Simulation summary

Q: What does PET-OMat-S (machine-learned potential) give for CuGa4AlTe8 (space group P-42m)?
A: The V/N is 31 Å³ per atom.

Q: What does PBEsol give for Sn2BiSbTe5 (space group P1)?
A: The V/N is 33 Å³ per atom.

Task: estimate the PBEsol result for Ba2RhPdSn4 (space group Amm2) (at 6 GPa).
Answer: V/N 24 Å³ per atom

Q: What does PET-MAD-S 1.6 (machine-learned potential) give for HfNbTaTiC4 (space group P-1) ((100) in-plane biaxial strain of -1.6%)?
A: The V/N is 11 Å³ per atom.

Q: What does HSEsol+SOC give for HfMo5 (space group Cmmm)?
A: The V/N is 16 Å³ per atom.

Task: estimate the TM result for Sr3CdO4 (space group Pm-3m).
Answer: V/N 16 Å³ per atom

Task: estimate the r2SCAN result for BeCdPb2As4 (space group I-4) (uniaxial strain ε = -3.6% along [110]).
Answer: V/N 26 Å³ per atom

Q: What does vdW-DF2 give for UNCl (space group P4/nmm)?
A: The V/N is 20 Å³ per atom.
Experiment gives UNCl (P4/nmm) a volume of 17.97 Å³/atom (diffraction).